Relaxed structures from a DFT study of interstitial Pt in LiTaO3 (R3c)

They can include metastable forms and reference structures, such as a clean host or a free molecule. Learned potentials proposed many of the starting structures, and made any amorphous part.

A periodic cell (Li16O48PtTa16, charge +4), relaxed in r2SCAN with forces of up to 0.13 eV/Å left:
81
Lattice="5.1374 -8.8982 0 -5.1374 -8.8982 0 -5.1374 -2.9661 -9.201" pbc="T T T"
Li -7.671 -16.256 -9.196
Li -2.616 -16.293 -9.185
Li -5.116 -11.902 -9.184
Ta -7.635 -10.348 -8.539
Ta -2.626 -10.314 -8.537
Ta -5.157 -6.003 -8.537
Ta -5.139 -14.823 -8.348
O -4.247 -19.377 -7.581
O -1.633 -11.761 -7.58
O -4.395 -4.418 -7.575
O -1.598 -15.018 -7.478
O -6.736 -11.657 -7.481
O -4.233 -10.573 -7.519
O -1.937 -8.881 -7.485
O -7.048 -8.826 -7.519
O -4.131 -7.262 -7.513
O -4.12 -16.137 -7.436
O -6.789 -15.044 -7.442
O -4.507 -13.275 -7.447
Li -5.155 -17.704 -6.931
Li -7.627 -13.36 -6.947
Li -2.627 -13.39 -6.947
Li -5.136 -8.887 -6.842
Ta 0.003 -11.854 -6.652
Ta -2.518 -16.369 -6.178
Ta -5.116 -11.781 -6.183
Ta -2.645 -7.422 -6.179
O -3.56 -17.628 -5.171
O -3.177 -14.758 -5.224
O -6.173 -13.153 -5.221
O -0.909 -13.143 -5.189
O -3.506 -12.054 -5.17
O -0.67 -10.423 -5.185
O -5.78 -10.299 -5.196
O -3.585 -8.741 -5.19
O -0.927 -7.65 -5.217
O -6.043 -7.616 -5.186
O -3.216 -5.882 -5.178
O -3.568 -3.09 -5.185
Li -5.139 -14.819 -4.854
Li -7.646 -10.332 -4.586
Li -2.629 -10.349 -4.58
Li -5.122 -5.979 -4.584
Pt -0.005 -11.851 -3.962
Ta -2.676 -13.426 -3.903
Ta -0.025 -8.757 -3.894
Ta -2.444 -4.482 -3.901
Ta -5.137 -8.886 -3.848
O -1.65 -18.027 -2.89
O -1.578 -14.62 -2.893
O -4.248 -13.516 -2.888
O 0.866 -13.407 -2.941
O -1.789 -11.822 -2.946
O 0.903 -10.33 -2.924
O -4.102 -10.193 -2.886
O -1.611 -9.097 -2.892
O -4.518 -7.33 -2.894
O 0.688 -7.344 -2.891
O -1.574 -5.799 -2.89
O -1.951 -2.929 -2.901
Li -2.524 -16.332 -2.296
Li -5.127 -11.796 -2.3
Li -2.616 -7.419 -2.296
Li 0.046 -11.826 -1.66
Ta -0.028 -14.805 -1.554
Ta -2.541 -10.359 -1.552
Ta -0.001 -5.923 -1.577
Ta 2.576 -10.398 -1.549
O -3.568 -11.709 -0.651
O 1.911 -8.83 -0.657
O -3.479 -6.119 -0.652
O -1.025 -16.126 -0.624
Li -5.135 -8.883 -0.569
O -3.189 -8.835 -0.616
O -0.974 -7.259 -0.604
O 1.641 -6.09 -0.599
O -0.674 -4.41 -0.604
O -0.923 -1.699 -0.612
O -0.608 -13.281 -0.545
O 1.562 -11.667 -0.531
O -0.935 -10.601 -0.535

A periodic cell (Li16O48PtTa16, charge +2), relaxed in r2SCAN with forces of up to 0.31 eV/Å left:
81
Lattice="5.1374 -8.8982 0 -5.1374 -8.8982 0 -5.1374 -2.9661 -9.201" pbc="T T T"
Li -0.042 -11.865 -9.176
Li -2.576 -7.386 -9.156
Li -7.662 -7.469 -9.137
Ta -7.733 -10.402 -8.667
Ta -5.177 -14.896 -8.422
Ta -2.542 -10.307 -8.449
Ta -5.091 -5.95 -8.421
O -4.133 -19.504 -7.466
O -1.643 -15.065 -7.466
O -4.463 -13.322 -7.54
O -1.523 -11.655 -7.468
O -6.692 -11.64 -7.513
O -4.166 -10.583 -7.543
O -7.118 -8.889 -7.513
O -4.123 -7.272 -7.455
O -4.197 -16.197 -7.4
O -6.792 -15.025 -7.427
O -1.876 -8.815 -7.441
O -4.461 -4.426 -7.425
Li -7.659 -13.319 -6.951
Li -2.542 -13.336 -6.885
Li -5.132 -8.924 -6.949
Li 0.029 -8.94 -6.761
Ta -2.557 -16.269 -6.205
Ta -5.055 -11.922 -6.243
Ta -0.05 -11.856 -6.192
Li -7.37 -10.314 -6.249
Ta -2.514 -7.434 -6.113
O -5.558 -10.269 -5.4
O -3.521 -17.737 -5.165
O -3.226 -14.799 -5.183
O -0.979 -13.197 -5.188
O -6.147 -13.115 -5.188
O -3.432 -12.1 -5.237
O -6.098 -7.649 -5.184
O -3.22 -5.846 -5.183
O -0.603 -10.346 -5.126
O -3.523 -8.689 -5.097
O -0.919 -7.631 -5.113
O -3.464 -3.025 -5.143
Li -0.023 -14.859 -4.58
Li -2.555 -10.387 -4.553
Li 0.025 -5.961 -4.528
Pt 2.451 -10.356 -4.081
Ta -2.577 -13.348 -3.882
Ta -5.129 -8.925 -3.909
Ta -2.576 -4.532 -3.895
Ta -0.029 -8.959 -3.718
O -1.563 -14.659 -2.899
O -4.22 -13.555 -2.9
O 0.93 -13.525 -2.898
O -1.96 -11.811 -2.893
O -4.222 -10.254 -2.887
O -1.745 -9.099 -2.894
O -4.54 -7.379 -2.921
O 0.667 -7.37 -2.895
O -1.553 -5.75 -2.893
O -1.932 -2.887 -2.857
O -1.719 -17.961 -2.841
Li -2.608 -7.407 -2.431
O 0.634 -10.115 -2.333
Li -0.095 -11.93 -2.179
Li 2.56 -7.374 -2.243
Li -0.013 -2.973 -2.213
Ta -0.024 -14.834 -1.601
Ta -2.601 -10.421 -1.573
Ta 0.039 -5.915 -1.562
Ta 2.492 -10.407 -1.351
O -3.474 -6.12 -0.66
O -0.984 -16.144 -0.594
O -0.645 -13.3 -0.595
O -3.626 -11.727 -0.592
O -3.292 -8.868 -0.626
O -0.981 -7.281 -0.645
O 1.683 -6.114 -0.59
O -0.632 -4.423 -0.57
O 1.597 -11.796 -0.467
O -1.053 -10.646 -0.486
O 1.969 -8.834 -0.478
O -0.959 -1.687 -0.488
Li 0.005 -8.939 -0.043

A periodic cell (Li16O48PtTa16), relaxed in r2SCAN with forces of up to 0.47 eV/Å left:
81
Lattice="5.1374 -8.8982 0 -5.1374 -8.8982 0 -5.1374 -2.9661 -9.201" pbc="T T T"
Li 0.013 -11.884 -9.058
Li -2.542 -7.442 -9.14
Ta -7.664 -10.38 -8.547
Ta -5.094 -5.916 -8.453
Ta -5.164 -14.828 -8.444
Ta -2.537 -10.374 -8.426
O -1.897 -8.774 -7.561
O -4.123 -16.122 -7.525
O -6.805 -14.996 -7.492
O -1.649 -15.024 -7.545
O -4.482 -13.285 -7.498
O -6.685 -11.657 -7.451
O -1.518 -11.691 -7.465
O -4.133 -7.264 -7.487
O -4.536 -4.386 -7.5
O -4.115 -19.471 -7.414
O -4.162 -10.571 -7.44
O -7.048 -8.899 -7.426
Li -7.744 -13.31 -6.955
Li -5.123 -17.754 -6.897
Li -2.529 -13.317 -6.88
Li -5.102 -8.909 -6.831
Ta -2.539 -16.236 -6.199
Ta -5.099 -11.898 -6.153
Ta -2.579 -7.448 -6.161
Ta -0.035 -11.76 -6.099
Li -7.575 -10.191 -5.856
O -3.347 -3.388 -5.455
O -0.895 -10.147 -5.401
O -3.638 -17.497 -5.296
O -3.168 -14.711 -5.221
O -0.959 -13.145 -5.152
O -3.465 -12.05 -5.169
O -5.772 -10.337 -5.218
O -3.598 -8.736 -5.199
O -6.08 -7.613 -5.163
O -0.931 -7.53 -5.2
O -6.052 -13.219 -5.126
O -3.216 -5.955 -5.15
Li -2.643 -10.334 -4.572
Li -5.037 -14.858 -4.532
Li 0.032 -14.823 -4.516
Pt 1.429 -11.05 -3.962
Ta -0.065 -8.874 -3.959
Ta -2.489 -4.586 -3.857
Ta -2.54 -13.335 -3.85
Ta -5.19 -8.929 -3.848
O 0.626 -7.298 -2.981
O -1.555 -14.672 -2.873
O 0.971 -13.674 -2.895
O -4.186 -13.543 -2.879
O -1.895 -11.816 -2.865
O -4.146 -10.247 -2.904
O -1.694 -9.106 -2.941
O -4.5 -7.418 -2.868
O -1.559 -5.866 -2.854
O -1.637 -17.995 -2.817
O -1.865 -3.063 -2.74
O 0.883 -9.835 -2.489
Li -2.591 -7.459 -2.347
Li 2.517 -7.437 -2.276
Li 0.045 -2.991 -2.209
Li -0.063 -11.971 -2.076
Ta 0.011 -14.869 -1.558
Ta -2.565 -10.381 -1.587
Ta 0.056 -5.952 -1.569
Ta 2.628 -10.389 -1.489
O -0.621 -13.294 -0.609
O -3.56 -11.704 -0.599
O 1.55 -11.688 -0.591
O -0.946 -10.582 -0.577
O -3.209 -8.848 -0.591
O -0.938 -7.29 -0.576
O 1.693 -6.181 -0.613
O -3.458 -6.121 -0.575
O -0.606 -4.425 -0.603
O -0.868 -1.666 -0.561
O -0.938 -16.165 -0.537
O 2.023 -8.868 -0.456
Li 2.588 -13.289 -0.019
Li 0.076 -8.939 -0.006

A periodic cell (Li16O48PtTa16, charge +1, atomic moments summing to 0.9 μB), relaxed in r2SCAN with forces of up to 0.31 eV/Å left:
81
Lattice="5.1374 -8.8982 0 -5.1374 -8.8982 0 -5.1374 -2.9661 -9.201" pbc="T T T"
Li -2.602 -16.331 -9.162
Li -5.116 -11.904 -9.186
Ta -5.144 -5.964 -8.553
Ta -7.687 -10.396 -8.459
Ta -2.589 -10.383 -8.51
Ta -5.123 -14.809 -8.449
O -1.54 -11.674 -7.596
O -1.901 -8.853 -7.551
O -4.23 -19.488 -7.506
O -4.119 -16.144 -7.499
O -1.615 -15.076 -7.484
O -6.767 -15.046 -7.529
O -4.463 -13.269 -7.515
O -6.729 -11.751 -7.48
O -4.23 -10.568 -7.523
O -7.068 -8.881 -7.477
O -4.162 -7.225 -7.436
O -4.53 -4.481 -7.444
Li -2.522 -13.347 -7.077
Li -5.114 -17.782 -6.878
Li -2.58 -4.505 -6.891
Li -5.157 -8.889 -6.847
Ta 0.003 -11.807 -6.251
Ta -2.597 -16.326 -6.158
Ta -5.155 -11.803 -6.199
Ta -2.498 -7.48 -6.205
Li -4.992 -6.139 -5.823
O -1.309 -13.133 -5.506
O -3.055 -5.889 -5.277
O -3.421 -3.156 -5.258
O -3.562 -17.673 -5.201
O -6.038 -13.206 -5.191
O -5.785 -10.293 -5.225
O -0.658 -10.348 -5.205
O -3.557 -8.716 -5.189
O -0.869 -7.672 -5.223
O -6.057 -7.605 -5.226
O -3.265 -14.833 -5.14
O -3.575 -11.983 -5.133
Li -7.67 -10.362 -4.552
Li -0.006 -6.02 -4.551
Li -2.578 -10.352 -4.508
Pt 0.019 -13.358 -4.054
Ta -2.738 -13.296 -3.911
Ta 0.011 -8.925 -3.866
Ta -5.133 -8.833 -3.862
Ta -2.389 -4.467 -3.916
O -1.491 -5.85 -2.951
O -1.651 -17.974 -2.921
O -1.579 -14.564 -2.857
O -4.28 -13.543 -2.877
O -2.036 -11.788 -2.907
O 1.011 -10.252 -2.902
O -4.156 -10.167 -2.882
O -1.636 -9.109 -2.891
O -4.478 -7.355 -2.851
O 0.665 -7.397 -2.894
O -1.856 -2.889 -2.95
O 1.297 -13.568 -2.543
Li -2.551 -16.302 -2.307
Li -5.12 -11.809 -2.303
Li -2.572 -7.414 -2.283
Li -0.045 -11.72 -2.051
Ta -2.587 -10.369 -1.571
Ta 2.58 -10.386 -1.604
Ta -0.006 -5.983 -1.558
Ta 0.015 -14.856 -1.512
O -1.012 -16.163 -0.618
O -0.605 -13.277 -0.603
O -3.575 -11.729 -0.608
O 1.587 -11.658 -0.581
O -0.923 -10.594 -0.613
O -3.237 -8.867 -0.574
O 1.935 -8.843 -0.633
O -1.001 -7.296 -0.584
O 1.658 -6.116 -0.625
O -0.678 -4.448 -0.6
O -0.912 -1.691 -0.61
O -3.504 -6.181 -0.508
Li -2.509 -13.333 -0.037
Li 5.113 -8.885 -0.014

A periodic cell (Li16O48PtTa16, charge +3, atomic moments summing to 0.9 μB), relaxed in r2SCAN with forces of up to 0.28 eV/Å left:
81
Lattice="5.1374 -8.8982 0 -5.1374 -8.8982 0 -5.1374 -2.9661 -9.201" pbc="T T T"
Li -5.184 -11.884 -9.157
Li -0.009 -11.83 -9.157
Li -2.567 -7.403 -9.179
Li -7.66 -7.464 -9.143
Ta -7.717 -10.392 -8.691
Ta -5.166 -14.884 -8.414
Ta -2.576 -10.321 -8.428
Ta -5.087 -5.943 -8.414
O -4.131 -19.518 -7.481
O -1.631 -15.06 -7.464
O -4.499 -13.314 -7.497
O -1.537 -11.667 -7.473
O -6.687 -11.634 -7.521
O -7.124 -8.887 -7.512
O -1.887 -8.824 -7.453
O -4.127 -7.279 -7.451
O -4.187 -16.181 -7.399
O -6.806 -15.03 -7.445
O -4.182 -10.551 -7.444
O -4.453 -4.43 -7.415
Li -7.657 -13.308 -6.968
Li -2.558 -13.338 -6.856
Li 0.03 -8.954 -6.855
Li -5.172 -8.905 -6.913
Li -7.555 -10.351 -6.289
Ta -2.532 -16.277 -6.196
Ta -5.098 -11.922 -6.207
Ta -0.053 -11.852 -6.2
Ta -2.546 -7.424 -6.155
O -5.789 -10.326 -5.27
O -3.482 -17.75 -5.156
O -3.209 -14.796 -5.186
O -6.17 -13.15 -5.187
O -0.993 -13.178 -5.186
O -3.478 -12.085 -5.203
O -0.599 -10.32 -5.17
O -3.547 -8.745 -5.151
O -6.07 -7.656 -5.183
O -3.235 -5.882 -5.167
O -0.921 -7.616 -5.139
O -3.456 -3.028 -5.141
Li -0.044 -14.835 -4.57
Li -2.55 -10.421 -4.568
Li 0.028 -5.923 -4.547
Pt 2.514 -10.387 -4.065
Ta -2.573 -13.351 -3.88
Ta -5.053 -8.888 -3.884
Ta -2.589 -4.56 -3.881
Ta -0.083 -8.873 -3.802
O -1.56 -14.665 -2.898
O -4.218 -13.559 -2.896
O 0.916 -13.538 -2.896
O -1.944 -11.808 -2.899
O -4.174 -10.249 -2.889
O -1.698 -9.091 -2.88
O -4.514 -7.378 -2.892
O 0.667 -7.366 -2.901
O -1.559 -5.764 -2.882
O -1.678 -17.989 -2.825
O -1.924 -2.919 -2.826
O 0.827 -10.193 -2.621
Li -2.588 -7.399 -2.36
Li 2.562 -7.38 -2.26
Li -0.056 -11.912 -2.226
Li 0.014 -2.976 -2.241
Ta -0.051 -14.82 -1.572
Ta -2.572 -10.439 -1.562
Ta 0.045 -5.9 -1.561
Ta 2.537 -10.391 -1.307
O -0.98 -7.274 -0.651
O -3.486 -6.113 -0.652
O -1.015 -16.147 -0.591
O -0.651 -13.293 -0.58
O -3.59 -11.72 -0.571
O -3.263 -8.868 -0.638
O 1.667 -6.129 -0.573
O -0.622 -4.4 -0.577
O 1.602 -11.77 -0.462
O -0.965 -10.621 -0.548
O 1.891 -8.855 -0.463
O -0.927 -1.656 -0.472

A periodic cell (Li16O48PtTa16, charge +5, atomic moments summing to 0.9 μB), relaxed in r2SCAN with forces of up to 0.14 eV/Å left:
81
Lattice="5.1374 -8.8982 0 -5.1374 -8.8982 0 -5.1374 -2.9661 -9.201" pbc="T T T"
Li -5.114 -20.688 -9.179
Li -5.218 -11.881 -9.184
Li -7.652 -7.469 -9.177
Ta -7.713 -10.386 -8.703
Ta -5.173 -14.913 -8.426
Ta -2.609 -10.319 -8.421
Ta -5.062 -5.928 -8.412
O -4.15 -19.539 -7.505
O -4.516 -13.32 -7.459
O -1.568 -11.673 -7.456
O -6.696 -11.622 -7.506
O -7.142 -8.896 -7.496
O -4.186 -16.174 -7.381
O -1.614 -15.065 -7.44
O -6.811 -15.027 -7.442
O -4.209 -10.529 -7.378
O -1.892 -8.835 -7.446
O -4.127 -7.293 -7.446
O -4.444 -4.439 -7.38
Li -5.115 -17.869 -6.999
Li -7.652 -13.298 -7.009
Li -5.209 -8.874 -7.023
Li -2.565 -13.351 -6.807
Li -7.715 -10.383 -6.314
Ta -2.512 -16.271 -6.201
Ta -5.111 -11.957 -6.246
Ta -0.079 -11.84 -6.215
Ta -2.572 -7.429 -6.203
O -3.19 -14.8 -5.178
O -1.004 -13.157 -5.177
O -6.197 -13.143 -5.18
O -3.529 -12.082 -5.178
O -0.586 -10.302 -5.18
O -3.542 -8.775 -5.151
O -6.05 -7.707 -5.176
O -0.919 -7.571 -5.152
O -3.263 -5.91 -5.163
O -3.426 -17.794 -5.114
O -6.038 -10.387 -5.098
O -3.433 -2.995 -5.103
Li -5.086 -14.771 -4.562
Li -0.078 -14.819 -4.574
Li -2.548 -10.456 -4.568
Pt 2.562 -10.391 -4.044
Ta -2.57 -13.352 -3.87
Ta -4.988 -8.847 -3.858
Ta -0.113 -8.788 -3.889
Ta -2.615 -4.618 -3.889
O -1.553 -14.667 -2.892
O -4.217 -13.561 -2.888
O 0.909 -13.533 -2.885
O -1.935 -11.811 -2.897
O -4.148 -10.244 -2.879
O -1.632 -9.108 -2.863
O -4.482 -7.369 -2.858
O 0.67 -7.37 -2.888
O -1.565 -5.77 -2.873
O -1.66 -18.022 -2.81
O 1.036 -10.227 -2.824
O -1.94 -2.903 -2.834
Li -2.576 -16.266 -2.283
Li -5.098 -11.875 -2.277
Li -0.037 -11.892 -2.286
Li -2.556 -7.414 -2.309
Ta -0.061 -14.818 -1.558
Ta -2.546 -10.448 -1.56
Ta 0.041 -5.886 -1.559
Ta 2.582 -10.366 -1.247
O -1.038 -16.141 -0.575
O -0.657 -13.298 -0.554
O -0.917 -10.627 -0.565
O -3.234 -8.87 -0.648
O -0.983 -7.262 -0.646
O -3.497 -6.109 -0.641
O -0.616 -4.383 -0.569
O 1.621 -11.753 -0.454
O -3.566 -11.715 -0.547
O 1.652 -6.134 -0.548
O 1.852 -8.862 -0.445
O -0.89 -1.623 -0.439
Li -2.571 -13.347 -0.026

A periodic cell (Li16O48PtTa16, charge +6, atomic moments summing to 1.8 μB), relaxed in r2SCAN with forces of up to 0.11 eV/Å left:
81
Lattice="5.1374 -8.8982 0 -5.1374 -8.8982 0 -5.1374 -2.9661 -9.201" pbc="T T T"
Li -5.114 -20.685 -9.19
Li -5.224 -11.881 -9.19
Li -7.651 -7.48 -9.193
Ta -7.708 -10.389 -8.712
Ta -5.186 -14.919 -8.428
Ta -2.615 -10.303 -8.426
Ta -5.045 -5.928 -8.427
O -4.139 -19.541 -7.498
O -4.517 -13.329 -7.453
O -1.566 -11.67 -7.452
O -6.686 -11.619 -7.513
O -7.147 -8.891 -7.5
O -4.193 -16.187 -7.376
O -6.817 -15.023 -7.441
O -1.612 -15.046 -7.448
O -4.206 -10.526 -7.372
O -1.895 -8.831 -7.444
O -4.133 -7.289 -7.443
O -4.435 -4.437 -7.379
Li -5.123 -17.877 -7.013
Li -7.643 -13.292 -7.014
Li -5.212 -8.872 -7.031
Li -2.569 -13.342 -6.797
Ta -2.51 -16.238 -6.256
Ta -5.101 -11.956 -6.254
Li -7.687 -10.383 -6.319
Ta -0.087 -11.853 -6.247
Ta -2.568 -7.419 -6.206
O -3.187 -14.809 -5.181
O -6.22 -13.121 -5.179
O -1.001 -13.149 -5.178
O -3.528 -12.09 -5.177
O -0.532 -10.289 -5.182
O -3.536 -8.777 -5.159
O -6.086 -7.73 -5.167
O -3.27 -5.903 -5.161
O -3.401 -17.831 -5.071
O -6.033 -10.39 -5.089
O -0.918 -7.573 -5.147
O -3.411 -2.947 -5.08
Li -5.083 -14.764 -4.564
Li -0.09 -14.818 -4.57
Li -2.539 -10.466 -4.572
Pt 2.563 -10.385 -4.036
Ta -2.57 -13.351 -3.866
Ta -4.964 -8.851 -3.87
Ta -0.139 -8.777 -3.859
Ta -2.615 -4.631 -3.877
O -1.552 -14.669 -2.894
O -4.219 -13.567 -2.891
O 0.909 -13.531 -2.878
O -1.935 -11.807 -2.899
O -4.152 -10.25 -2.879
O -1.657 -9.101 -2.857
O -4.486 -7.372 -2.864
O 0.684 -7.374 -2.884
O -1.562 -5.781 -2.874
O -1.657 -18.05 -2.826
O 1.035 -10.215 -2.814
O -1.951 -2.893 -2.834
Li -2.569 -16.256 -2.269
Li -5.095 -11.883 -2.281
Li -0.041 -11.895 -2.281
Li -2.568 -7.41 -2.301
Ta -0.066 -14.821 -1.558
Ta -2.549 -10.452 -1.556
Ta 0.042 -5.881 -1.558
Ta 2.565 -10.38 -1.222
O -0.982 -7.262 -0.653
O -1.046 -16.144 -0.576
O -0.66 -13.301 -0.552
O -3.568 -11.723 -0.551
O -0.917 -10.631 -0.566
O -3.236 -8.875 -0.647
O -3.5 -6.115 -0.644
O -0.616 -4.379 -0.569
O 1.651 -6.13 -0.546
O 1.615 -11.768 -0.438
O 1.846 -8.864 -0.437
O -0.893 -1.621 -0.443
Li -2.571 -13.348 -0.033

A periodic cell (Li16O48PtTa16, charge -2), relaxed in r2SCAN with forces of up to 0.34 eV/Å left:
81
Lattice="5.1374 -8.8982 0 -5.1374 -8.8982 0 -5.1374 -2.9661 -9.201" pbc="T T T"
Li -5.197 -11.762 -9.109
Li -0.025 -11.761 -9.052
Ta -2.545 -10.367 -8.519
Ta -5.179 -5.986 -8.494
Ta -5.181 -14.84 -8.403
Ta -7.77 -10.401 -8.447
O -1.728 -15.159 -7.627
O -6.64 -11.723 -7.55
O -1.541 -11.656 -7.554
O -4.218 -16.196 -7.494
O -6.832 -14.992 -7.478
O -4.465 -13.332 -7.459
O -4.198 -10.598 -7.507
O -7.085 -8.918 -7.465
O -1.921 -8.816 -7.534
O -4.181 -7.294 -7.489
O -4.214 -19.631 -7.421
O -4.541 -4.52 -7.447
Li -2.531 -13.347 -7.164
Li -0.005 -9.049 -6.91
Li -5.186 -8.949 -6.887
Li -2.587 -4.362 -6.845
Ta -2.622 -16.33 -6.205
Ta -5.122 -11.853 -6.162
Ta -2.57 -7.444 -6.192
Ta -0.065 -11.994 -6.062
O -1.375 -13.448 -5.705
O -3.338 -3.135 -5.364
O -0.708 -10.329 -5.258
O -6.086 -7.624 -5.25
O -3.601 -17.692 -5.245
O -3.319 -14.908 -5.17
O -6.121 -13.17 -5.203
O -5.768 -10.299 -5.215
O -3.564 -8.734 -5.187
O -0.936 -7.618 -5.208
O -3.188 -5.904 -5.217
O -3.53 -12.044 -5.136
Li -5.128 -5.985 -4.952
Li -7.694 -10.398 -4.652
Li -2.593 -10.4 -4.497
Li -0.006 -5.877 -4.511
Ta -2.43 -13.411 -3.985
Ta -0.025 -8.893 -3.923
Ta -5.155 -8.846 -3.881
Ta -2.56 -4.46 -3.892
Pt 0.138 -12.713 -3.538
O -1.453 -5.855 -3.063
O -4.484 -7.3 -2.957
O -1.886 -2.852 -2.959
O -1.645 -17.944 -2.899
O -1.738 -14.837 -2.862
O -4.163 -13.604 -2.936
O -2.095 -11.797 -2.858
O -4.2 -10.167 -2.879
O 1.033 -10.169 -2.924
O -1.648 -9.149 -2.897
O 0.65 -7.439 -2.89
Li -5.073 -11.934 -2.404
Li 2.52 -7.461 -2.197
Li -2.522 -7.382 -2.229
O -3.52 -4.762 -2.148
Li 0.029 -11.269 -1.782
Ta -0.038 -14.737 -1.68
Ta 0.002 -5.915 -1.66
Ta -2.641 -10.39 -1.552
Ta 2.627 -10.363 -1.605
O -1.099 -7.209 -0.669
O -0.685 -4.383 -0.712
O -1.058 -16.1 -0.633
O -0.677 -13.245 -0.59
O -3.612 -11.742 -0.591
O 1.511 -11.558 -0.572
O -3.29 -8.895 -0.579
O 1.922 -8.829 -0.635
O 1.577 -6.124 -0.577
O -0.937 -1.652 -0.556
O -1.005 -10.53 -0.517
O -3.722 -6.306 -0.391
Li -2.688 -4.501 -0.326
Li 2.547 -4.471 -0.036

A periodic cell (Li16O48PtTa16, charge -1, atomic moments summing to 0.8 μB), relaxed in r2SCAN with forces of up to 0.32 eV/Å left:
81
Lattice="5.1374 -8.8982 0 -5.1374 -8.8982 0 -5.1374 -2.9661 -9.201" pbc="T T T"
Li -5.148 -11.836 -9.171
Li -0.02 -11.817 -9.177
Ta -5.134 -14.824 -8.459
Ta -7.706 -10.376 -8.513
Ta -2.522 -10.399 -8.519
Ta -5.163 -5.968 -8.48
O -6.652 -11.718 -7.598
O -1.503 -11.68 -7.563
O -1.881 -8.841 -7.562
O -4.199 -19.449 -7.497
O -4.151 -16.175 -7.527
O -6.785 -15.034 -7.55
O -1.657 -15.011 -7.48
O -4.446 -13.306 -7.526
O -4.181 -10.593 -7.522
O -7.061 -8.845 -7.536
O -4.158 -7.26 -7.476
O -4.506 -4.455 -7.465
Li -7.667 -13.33 -6.896
Li -2.527 -13.295 -6.866
Li -5.152 -8.92 -6.898
Li 0.019 -8.916 -6.883
Ta -2.591 -16.328 -6.218
Ta -5.114 -11.846 -6.21
Ta 0.122 -11.843 -6.212
Ta -2.506 -7.474 -6.223
O -3.19 -3.059 -5.471
O -6.038 -13.227 -5.254
O -1.228 -13.078 -5.346
O -6.08 -7.67 -5.266
O -3.043 -5.898 -5.288
O -3.565 -17.642 -5.214
O -3.25 -14.817 -5.205
O -3.551 -12.055 -5.176
O -5.764 -10.308 -5.242
O -0.624 -10.334 -5.219
O -3.55 -8.719 -5.203
O -0.875 -7.651 -5.241
Li -4.851 -6.324 -4.964
Li -2.535 -10.451 -4.557
Li -7.661 -10.344 -4.622
Li -0.017 -5.972 -4.551
Ta -2.446 -4.399 -3.966
Pt 0.096 -13.146 -3.869
Ta -5.155 -8.91 -3.89
Ta -0.006 -8.923 -3.892
Ta -2.629 -13.44 -3.845
O -4.523 -7.304 -3.025
O -1.499 -5.811 -2.991
O -1.85 -2.847 -2.971
O -1.655 -17.978 -2.922
O -4.293 -13.508 -2.882
O -2.079 -11.802 -2.888
O -4.181 -10.182 -2.871
O 1.015 -10.211 -2.902
O -1.653 -9.122 -2.909
O 0.63 -7.39 -2.909
O -1.886 -14.819 -2.739
O 1.38 -13.533 -2.429
Li -2.586 -7.366 -2.304
Li 0.019 -2.947 -2.26
Li 2.476 -7.528 -2.215
Li -0.033 -11.602 -1.986
Ta -0.065 -14.797 -1.667
Ta -2.598 -10.393 -1.572
Ta 2.601 -10.392 -1.599
Ta -0.017 -5.933 -1.605
O -1.036 -7.262 -0.655
O -1.019 -16.164 -0.636
O -0.642 -13.273 -0.625
O -3.595 -11.722 -0.587
O 1.565 -11.651 -0.602
O -0.925 -10.58 -0.616
O -3.259 -8.893 -0.582
O 1.932 -8.848 -0.643
O -3.575 -6.269 -0.576
O 1.584 -6.128 -0.571
O -0.703 -4.408 -0.603
O -0.914 -1.684 -0.601
Li -2.673 -4.514 -0.223
Li -2.554 -13.356 -0.026

A periodic cell (Li16O48PtTa16, charge +6, atomic moments summing to 1.8 μB), relaxed in r2SCAN with forces of up to 0.12 eV/Å left:
81
Lattice="5.1374 -8.8982 0 -5.1374 -8.8982 0 -5.1374 -2.9661 -9.201" pbc="T T T"
Ta -5.231 -14.73 -8.543
Ta -7.746 -10.447 -8.549
Ta -5.065 -5.861 -8.548
Ta -2.588 -10.34 -8.357
O -4.24 -16.192 -7.583
O -1.692 -14.886 -7.586
O -6.969 -8.856 -7.585
O -4.178 -19.448 -7.464
O -6.825 -14.988 -7.514
O -4.538 -13.307 -7.479
O -6.718 -11.693 -7.518
O -4.18 -7.172 -7.472
O -4.485 -4.352 -7.515
O -1.577 -11.644 -7.403
O -4.214 -10.565 -7.395
O -1.958 -8.82 -7.403
Li -2.617 -13.218 -7.012
Li -5.067 -8.872 -7.017
Li -0.074 -8.928 -7.007
Li -2.582 -4.411 -6.841
Ta -2.584 -16.281 -6.73
Ta 0.05 -11.911 -6.2
Ta -5.259 -11.849 -6.195
Ta -2.559 -7.276 -6.199
Li -2.584 -10.346 -5.335
O -3.502 -17.524 -5.18
O -3.22 -14.87 -5.176
O -6.18 -13.16 -5.183
O -1.007 -13.167 -5.159
O -3.528 -12.067 -5.219
O -5.828 -10.304 -5.158
O -0.629 -10.297 -5.222
O -3.605 -8.677 -5.227
O -6.188 -7.54 -5.186
O -3.231 -5.826 -5.18
O -3.499 -3.145 -5.171
O -0.948 -7.561 -5.145
Li 2.532 -10.423 -4.585
Li -5.086 -5.866 -4.582
Li -0.086 -5.84 -4.583
Pt -2.587 -16.276 -3.982
Ta -2.593 -13.113 -3.93
Ta -4.974 -8.954 -3.94
Ta -0.191 -8.969 -3.937
Ta -2.59 -4.409 -3.852
O -1.746 -17.746 -2.962
O -1.728 -14.805 -2.962
O 0.857 -7.372 -2.953
O -4.168 -13.583 -2.907
O 0.903 -13.573 -2.87
O -1.878 -11.774 -2.863
O -4.173 -10.243 -2.869
O 1.007 -10.091 -2.908
O -1.702 -9.022 -2.858
O -4.604 -7.36 -2.914
O -1.536 -5.708 -2.874
O -1.984 -2.844 -2.884
Li 0.033 -11.86 -2.303
Li -2.573 -7.313 -2.298
Li -0.074 -2.948 -2.314
Ta -2.589 -10.346 -1.58
Li 2.536 -7.376 -1.644
Ta -0.005 -14.826 -1.524
Ta 2.509 -10.351 -1.521
Ta -0.004 -5.861 -1.526
O -0.69 -13.265 -0.651
O -1.02 -7.237 -0.654
Li -2.593 -4.42 -0.727
O -3.56 -11.69 -0.605
O 1.519 -11.666 -0.622
O -0.944 -10.513 -0.6
O -3.27 -8.838 -0.603
O -3.515 -6.129 -0.607
O -0.646 -4.353 -0.609
O -0.93 -1.636 -0.648
O -1.042 -16.096 -0.534
O 1.936 -8.817 -0.527
O 1.607 -6.127 -0.518
Li -2.574 -13.354 -0.019
Li 5.065 -8.852 -0.02
Li 0.01 -8.83 -0.013
